When alpha-GeSe [Pnma] is calculated with HSE06, the computed Eg^dir is 0.37 eV and the computed band gap in the presence of spin-orbit coupling is 0.31 eV. In the lab, it shows a smallest direct gap of 1.15 eV (single crystal, room-temperature absorption) and a band gap of 1.2 eV (optical).
We ran HSE06 on NaGa3SnP4 [P3m1] and found that its computed Eg^dir is 1.71 eV, its theoretical density is 3.99 g/cm³ and its decomposition energy ΔEd (compound minus competing phases) is 22 meV/atom.
When YAuO2 [R-3m] is calculated with HSE06, the computed Eg^dir is 3.61 eV.
When Lu2Si2O7 [P41212] is calculated with HSE06, the computed Eg^dir is 7.12 eV, the computed band gap in the presence of spin-orbit coupling is 6.99 eV, the theoretical density is 6.65 g/cm³ and the decomposition energy ΔEd (compound minus competing phases) is 21 meV/atom. As measured, Lu2Si2O7 (C2/m) has an optical gap of 7.15 eV (10 K, exciton peak in synchrotron VUV luminescence excitation). As measured, Lu2Si2O7 (thortveitite type, monoclinic, C2/m) has a density of 6.23 g/cm³.
We ran r2SCAN+rVV10 on Cu2TiTe3 [C222] and found that its computed Eg^dir is 0.60 eV.
When Lu2O3 [Immm] is calculated with PBE0, the computed Eg^dir is 4.83 eV and the theoretical density is 8.27 g/cm³. In the lab, Lu2O3 (Ia-3) shows a band gap of 5.5 eV (optical edge) and a density of 9.4 g/cm³ (powder).
When rock-salt CaTe [Fm-3m] is calculated with HSE06, the computed Eg^dir is 3.53 eV.
When SrAl2O(BO3)2 [R32] is calculated with HSE06, the computed Eg^dir is 6.42 eV.
We ran HSE06+D3 on AuOCl [R-3] and found that its computed Eg^dir is 2.58 eV, its theoretical density is 7.32 g/cm³ and its decomposition energy ΔEd (compound minus competing phases) is 65 meV/atom.
We ran HSE06 on MgBe2Cl6 [Pna21] and found that its computed Eg^dir is 6.70 eV and its theoretical density is 2.21 g/cm³.
When Ba3BN3 [P212121] is calculated with HSE06, the computed Eg^dir is 1.90 eV.
We ran HSE06 on KPrS2 [R-3m] (remark: 4f levels left out) and found that its computed Eg^dir is 3.61 eV.